Computed values

HSE06+D3(BJ) predicts that C2ZnN2S2 [P21/c, No. 14] has a calculated Eg^dir of 4.353 eV.
HSE06 gives Ca4AsTe2Cl [I4/mmm] a calculated Eg^dir of 2.354 eV.
HSE06 gives SrAgO2 (strontium silver oxide) [C2/m, No. 12] (+1.2% uniaxial strain along [001]) a calculated Eg^dir of 1.702 eV.
HSE06 predicts that Sr2AuSb (strontium gold antimonide) [Amm2, No. 38] (remark: doubtful: the gap is so narrow that the bands may be crossed or inverted) has a calculated Eg^dir of 0.249 eV.
HSE06 gives RhLi2O2F [P-3m1, No. 164] a calculated Eg^dir of 3.712 eV.
WC gives Cd4Zn2SeTe5 [P3m1, No. 156] a calculated Eg^dir of 0.361 eV.
PBE0+SOC gives In3GaAl2P6 (indium gallium aluminum phosphide) [P-4m2, No. 115] a calculated Eg^dir of 2.875 eV.
Experimentally, unstrained Lu3NbO7 (alloy, Fm-3m) has a band gap of 3.8 eV (absorption edge in optical transmission). PBEsol gives Lu3NbO7 [Cmcm] (on the lattice of La3NbO7) a calculated Eg^dir of 2.787 eV.